At the DFT-HSE06 level, a Hf substitutional on In (11-fold site) in Pt2In3 in P-3m1, trigonal (11.1% Hf) shows a density of states within about 0.4 eV of the Fermi energy of 0.223 states/eV per atom.
According to PET-OMat-S (machine-learned potential), YPd2Zn4 (100) in P4_2/mnm, tetragonal (11.0 Å film) has a surface formation energy of 1.25 J/m².
According to DFT-HSE06, NaLi2Sc6Nb3N12 in Fmm2, orthorhombic has a density ρ of 4.720 g/cc, a mean NN distance of 2.066 Å, a lattice constant a of 6.248 Å, a unit-cell parameter b of 9.034 Å, a c-axis length of 18.78 Å and an average distance from Li to its 6 nearest neighbors of 2.276 Å.
At the DFT-r2SCAN level, InGa5Sb6 in P1 shows a lattice constant a of 4.380 Å, a unit-cell parameter b of 7.602 Å and a c-axis length of 11.61 Å.
According to MACE-MPA-0 (machine-learned potential), a Cu substitutional on Ti in alpha-Ti2O3 (1 in 16) has a substitution energy of 3.12 eV.
At the DFT-r2SCAN level, LaTeO4F in C2/m (remark: doubtful) shows a harmonic average of the effective mass of holes over crystal directions of 4.838 mₑ.
According to DFT-r2SCAN, ordered Cd0.1Hg0.1Zn0.8Se0.6Te0.4 in C2, monoclinic has a formation energy of -0.65 eV atom⁻¹.
At the GAM level, TiMnFeAl (110) in F-43m, cubic (4.1 Å film) (remark: doubtful: it includes the strain energy of another functional's geometry) shows a surface formation energy of 2.36 J/m².
According to optB88-vdW, In5GaP2Sb4 in P1, triclinic has a density of states within about 0.4 eV of the Fermi energy of 0.071 states/eV per atom.
At the rMS-RPBEl level, a Ti substitutional on Al in L21 NbRu2Al (1 in 8) shows a density of states within about 0.4 eV of the Fermi energy of 0.203 states/eV per atom.
At the PBEsol+DMFT level, a N substitutional on O (next to 2 Al, 1 Fe and 1 Mg) in MgFeAlO4 in Imma, orthorhombic (1 in 16) shows a maximum long-time d-shell magnetic moment in the paramagnetic phase of 4.723 μ_B and a largest instantaneous d-shell moment m_inst of 4.748 μ_B.
At the r2SCAN+SOC level, an Al substitutional on B in beta-WB (1 in 14) (remark: doubtful: it includes the strain energy of another functional's geometry) shows a substitution energy of 2.88 eV.
According to DFT-HSE06, Ti2Pt3 (010) in Cmcm, orthorhombic (4.7 Å film) (remark: doubtful: it includes the strain energy of another functional's geometry) has a surface formation energy of 1.66 J/m².
According to MS-B86bl, a Lu substitutional on Sc (site 2 of 3) in Sc3HfC2Sb2 in P3m1, trigonal (1 in 12) has a density of states within about 0.4 eV of the Fermi energy of 0.423 states/eV per atom.
At the TM level, a neutral C interstitial defect in Mg3Pt12Ge in P4/mmm, tetragonal (32-atom cell) shows a density of states within about 0.4 eV of the Fermi energy of 0.554 states/eV per atom.
According to DFT-PBEsol, a Ga substitutional on In (site 1 of 7) in In7P4As3 in R3m, rhombohedral (1 in 21) (remark: doubtful: it relaxed to a cell whose proportions differ from the given one's by over 8%) has a calculated energy gap between occupied and unoccupied states of 0.093 eV.
At the DFT-PBEsol level, a neutral Y vacancy in Y6In2O in Fm-3m (36-atom cell) shows a density of states within about 0.4 eV of the Fermi energy of 0.842 states/eV per atom.
At the DFT-r2SCAN level, the (110) surface of Co8Al in I4/mmm (10.5 Å film) shows a mean NN distance of 2.442 Å, a film thickness t from the outermost nuclear positions of 8.788 Å and a minimum interatomic distance of 2.416 Å.
According to MACE-MPA-0 (machine-learned potential), PtNi3 in R-3m, rhombohedral has a volume per atom of 12.2 Å3/atom.
At the DFT-PBEsol level, an I substitutional on Se (3-fold site) in Rh4InSe8 in F-43m, cubic (3.12% I) shows a density of states within about 0.4 eV of the Fermi energy of 0.521 states/eV per atom.
According to DFT-r2SCAN, a neutral Ca-on-Sr antisite (site 1 of 2) in BaSr2CaSe4 in P2/m (32-atom cell, from the pure elements) has an energy of formation of 0.37 eV.
According to DFT-HSE06, a neutral vacant Pd site (site 3 of 4) in Ca2ZrPd9 in P4/mmm, tetragonal (24-atom cell) has a density of states within about 0.4 eV of the Fermi energy of 0.273 states/eV per atom.
At the DFT (LDA) level, BeCdSnSiP4 in I-4, tetragonal (remark: doubtful: it includes the strain energy of another functional's geometry) shows an energy of mixing ΔE_mix (reference states: BeCdSn2P4 and BeCdSi2P4, both in space group I-4) of 26.37 meV/atom.
At the DFT-PBEsol level, InB2As3 in Imm2, orthorhombic (remark: doubtful: it relaxed to a cell whose proportions differ from the given one's by over 8%) shows a density of states within about 0.4 eV of the Fermi energy of 0.078 states/eV per atom, an isotropic shear modulus μ (Hill approximation) of 62.36 GPa, an E_VRH of 154.6 GPa, a Poisson's ratio νH in the Hill approximation of 0.239, a longitudinal sound velocity vl (polycrystalline) of 5.639 km/s and a vt (polycrystal) of 3.300 km/s.
According to DFT-HSE06, Zr2N2Te (11-20) in P6_3/mmc, hexagonal (5.5 Å film) has a CBM depth below vacuum of 4.67 eV.
According to OFR2, a neutral vacant Ir site in MgIrAgIn in F-43m, cubic (32-atom cell, from the pure elements) (remark: doubtful: it includes the strain energy of another functional's geometry) has an energy of formation of 0.26 eV.
At the DFT-r2SCAN level, an In substitutional on Ga in La2Ni2Ga in C2/c, monoclinic (1 in 6) shows a density of states within about 0.4 eV of the Fermi energy of 0.709 states/eV per atom.
At the DFT-PBEsol level, an As substitutional on Sb in ordered AlP0.5Sb0.5 in I-42d, tetragonal (1 in 16) shows a substitution energy of -0.60 eV.
At the DFT-PBEsol level, a neutral vacant As site (site 1 of 4) in ordered In0.625Al0.375As0.5Sb0.5 in R3m, rhombohedral (48-atom cell, from the pure elements) (remark: doubtful) shows an energy of formation of 3.01 eV.
At the DFT (LDA) level, NiAuSn6 in C2/m, monoclinic shows a calculated band-gap energy of 0.00 eV.
At the MACE-MPA-0 (machine-learned potential) level, Sr2FeMoO6 in I4/m shows a volume per atom of 12.9 Å3/atom. As measured, Sr2FeMoO6 (I4/mmm) has a volume of 12.28 Å³/atom (diffraction).
At the MACE-MPA-0 (machine-learned potential) level, RbLi2BiCl6 in R-3 shows a lowest optical phonon frequency at Γ (imaginary shown as negative) of 40.91 1/cm.